Simulation summary

Be3HgTe4 [P-43m], -3% biaxial strain in the (110) plane
functional: B3PW91
calculated minimum vertical band gap: 1.912 eV

Sn2S3Se [Ima2], -1% biaxial strain in the (001) plane
functional: DFT (PBEsol)
calculated minimum vertical band gap: 0.635 eV

Ca3AuAl3Ge2 [P-62m]
functional: DFT (r2SCAN)
theoretical density: 4.857 g/cm^3
mean nearest-neighbour (NN) spacing: 2.819 Å
unit-cell parameter a: 7.000 Å
c-axis lattice parameter: 4.377 Å
average distance from the Au site to its 9 nearest neighbors: 2.827 Å

stibnite Sb2S3 [Pnma]
functional: HSE06+D3
unit-cell parameter a: 11.55 Å
lattice constant b: 3.811 Å
c-axis lattice parameter: 11.19 Å
theoretical density: 4.581 g/cm^3
mean nearest-neighbour (NN) spacing: 2.485 Å
shortest Sb–X distance (X in the first shell): 2.447 Å
experiment: a = 11.33, b = 3.83, c = 11.25 Å (diffraction, on the paper's own axes), density = 4.57 g/cm³ (stibnite, 298 K)

ZnWN2 [P63mc]
functional: hybrid DFT (HSE06)
frequency of the lowest Γ-point optical mode (negative values denote imaginary frequencies): 47.09 cm⁻¹

InSi2HS [P3m1]
functional: hybrid DFT (HSE06)
calculated band-gap energy: 2.58 eV

Co2NbSi2 [I4/mmm], +0.8% biaxial strain in the (100) plane
functional: mBEEF
mean atomic volume: 12.4 Å³ per atom

CaMn2As2 [P-3m1], +2% biaxial strain in the (0001) plane
functional: SevenNet-l3i5 (machine-learned potential)
remark: not the ground state
mean atomic volume: 19.9 Å³ per atom